{"formula": "rhombohedral PbSnSe₂", "sg": "R-3m", "case": "(11-20) surface, 4.3 Å film", "xc": "optB88-vdW", "CBM depth below vacuum [eV]": 3.53}
{"formula": "hexagonal K₃P", "sg": "P6₃/mmc", "case": "(0001) surface, 4.9 Å film", "xc": "DFT (LDA)", "calculated minimum direct band gap [eV]": 0.494}
{"formula": "SnGeSeTe", "sg": "Pm", "case": "sheet, 2 layers", "xc": "HSE06@PBE", "remark": "doubtful", "CBM depth below vacuum [eV]": 3.20}
{"formula": "rock-salt MgS", "case": "(001) surface, 10.4 Å film", "xc": "SCAN", "CBM depth below vacuum [eV]": 2.29}
{"formula": "orthorhombic TiCuAl₄", "sg": "Cmmm", "xc": "DFT (r2SCAN)", "near-Fermi-level density of states (DOS, window half-width ≈ 0.4 eV) [states/eV per atom]": 0.413}
{"formula": "SiC3", "sg": "R3m", "case": "neutral C-on-Si antisite, under -0.75% of biaxial strain in the (0001) plane ({111} on the underlying cubic axes), 28-atom cell, Si-rich", "xc": "TPSS", "remark": "doubtful: it includes the strain energy of another functional's geometry", "defect formation enthalpy ΔHf [eV]": -0.34}
{"formula": "hexagonal BaVS₃", "sg": "P6₃/mmc", "xc": "DFT (PBE)", "net spin moment [μB per atom]": 0.15}
{"formula": "rhombohedral Na₂TiMoO₆", "sg": "R3", "case": "substitutional Bi impurity at the Ti site (BiTi), 1 in 4", "xc": "DFT (r2SCAN)", "remark": "doubtful", "total spin magnetic moment of the cell [μ_B]": 0.481, "highest spin magnetic moment among all atomic sites [μ_B]": 0.066}
{"formula": "hexagonal RuBr₃", "sg": "P6₃/mcm", "xc": "r²SCAN+rVV10", "remark": "doubtful", "near-Fermi-level density of states (DOS, window half-width ≈ 0.4 eV) [states/eV per atom]": 0.569}
{"formula": "PbSb2O6-type CaSb₂O₆", "case": "(11-20) surface, 7.9 Å film", "xc": "PBE+D3", "calculated minimum direct band gap [eV]": 1.724}
{"formula": "tetragonal TaNbTe₈", "sg": "P422", "case": "(100) surface, 19.9 Å film", "xc": "DFT (PBE)", "surface formation energy [J/m²]": 0.09}
{"formula": "delafossite CuInO₂", "sg": "R-3m", "case": "(11-20) surface, 5.0 Å film", "xc": "DFT (PBEsol)", "surface formation energy [J/m²]": 1.01}
{"formula": "orthorhombic Ga₃PAsSb", "sg": "Imm2", "case": "neutral antisite P on the Sb sublattice (PSb), 30-atom cell, from the pure elements", "xc": "DFT (LDA)", "remark": "doubtful: it includes the strain energy of another functional's geometry", "defect formation enthalpy ΔHf [eV]": -0.58}
{"formula": "SnGeTe2", "sg": "Cm", "case": "(010) surface, 8.5 Å film", "xc": "HSE06@PBE", "calculated minimum direct band gap [eV]": 0.878}
{"formula": "kyanite (Al₂SiO₅)", "case": "neutral O vacancy (VO) (site 3 of 10), 32-atom cell, from the pure elements", "xc": "vdW-DF", "remark": "doubtful: it includes the strain energy of another functional's geometry", "defect formation enthalpy ΔHf [eV]": 5.86}
{"formula": "monoclinic CdBe₄S₃Se₂", "sg": "Cm", "xc": "DFT (LDA)", "calculated largest spacing between adjacent energy levels near the Fermi level [eV]": 1.918, "calculated energy separation between the highest filled and lowest empty states [eV]": 1.918}
{"formula": "tetragonal SrHBr", "sg": "P4/nmm", "case": "neutral native Br interstitial (Brᵢ), 24-atom cell", "xc": "DFT (r2SCAN)", "remark": "doubtful: a label or description may not fit the structure that was computed", "total spin magnetic moment of the cell [μ_B]": 0.999, "highest spin magnetic moment among all atomic sites [μ_B]": 0.087}
{"formula": "monoclinic Bi₂Sb₂SeTe₅", "sg": "Cm", "case": "neutral Bi vacancy (VBi) (site 2 of 2), 30-atom cell", "xc": "PBE+D3(BJ)", "remark": "doubtful: the moment doesn't fit the electron count, so bands are partly filled on this k-mesh", "total spin magnetic moment of the cell [μ_B]": 1.308, "highest spin magnetic moment among all atomic sites [μ_B]": 0.158}
{"formula": "rutile SnO2", "sg": "P42/mnm", "case": "(100) surface, 9.7 Å film", "xc": "rigid-ion Morse (force field)", "surface formation energy [J/m²]": 2.20}
{"formula": "monoclinic TiMoAl₆", "sg": "C2/m", "case": "neutral Al vacancy (VAl) (next to 8 Al, 2 Mo and 2 Ti), 24-atom cell, from the pure elements", "xc": "r²SCAN+rVV10", "defect formation enthalpy ΔHf [eV]": 1.98}
{"formula": "CuZn", "case": "(110) film, about 8 Å thick, with Ti for the outermost Cu", "xc": "DFT (PBE)", "work function Φ [eV]": 4.54}
{"formula": "HfSnO4", "sg": "Cmmm", "case": "neutral O vacancy (next to 1 Hf and 2 Sn), 24-atom cell", "xc": "DFT (PBE)", "mean outward displacement of first-shell atoms from the defect site [angstrom]": -0.050, "greatest distance moved by any host atom [angstrom]": 0.155}
{"formula": "orthorhombic SiO₂", "sg": "Fddd", "case": "neutral Si vacancy (VSi), 36-atom cell", "xc": "DFT (r2SCAN)", "total spin magnetic moment of the cell [μ_B]": 4, "highest spin magnetic moment among all atomic sites [μ_B]": 0.863}
{"formula": "monoclinic HfZrO₄", "sg": "P2₁", "case": "(100) surface, 10.1 Å film", "xc": "DFT (PBEsol)", "surface formation energy [J/m²]": 1.89}
{"formula": "tetragonal Hf₃TiC₂N₂", "sg": "P4mm", "case": "substitutional Se impurity at the N site (SeN) (next to 2 Hf and 4 Ti), 1 in 8", "xc": "SevenNet-0 (machine-learned potential)", "ΔE_sub [eV]": 2.72}
{"formula": "CuCrO2", "sg": "C2/m", "case": "neutral O vacancy, 32-atom cell", "xc": "DFT (PBEsol)", "mean outward displacement of first-shell atoms from the defect site [angstrom]": -0.123, "greatest distance moved by any host atom [angstrom]": 0.290}
{"formula": "orthorhombic MgZn₂Se₃", "sg": "Imm2", "case": "(010) surface, 12.2 Å film", "xc": "DFT (r2SCAN)", "CBM depth below vacuum [eV]": 3.79}
{"formula": "α-PbO2-type TiO₂", "case": "substitutional Ga impurity at the Ti site (GaTi), 12.5% Ga", "measured": "TiO2 (Pbcn): band gap 3.18 eV (powder, nanostructure, valence-loss EELS and UV-VIS diffuse reflectance)", "xc": "DFT (PBE)", "calculated largest spacing between adjacent energy levels near the Fermi level [eV]": 2.336, "calculated energy separation between the highest filled and lowest empty states [eV]": 0.000}
{"formula": "orthorhombic GaAl₂N₃", "sg": "Imm2", "case": "(010) surface, 4.7 Å film", "xc": "PBE+D3(BJ)", "surface formation energy [J/m²]": 2.75}
{"formula": "tetragonal BiTaO₄", "sg": "I4₁/amd", "case": "(110) surface, 5.3 Å film", "xc": "DFT (PBE)", "ionization energy [eV]": 7.46}
{"formula": "PdNiSi", "sg": "Cm", "case": "Ge substituting for Si (next to 4 Ni and 5 Pd), 1 in 9", "xc": "DFT (r2SCAN)", "remark": "doubtful: it includes the strain energy of another functional's geometry", "ΔE_sub [eV]": 0.82}
{"formula": "trigonal TaNbCN", "sg": "P3m1", "xc": "LAK", "near-Fermi-level density of states (DOS, window half-width ≈ 0.4 eV) [states/eV per atom]": 0.494}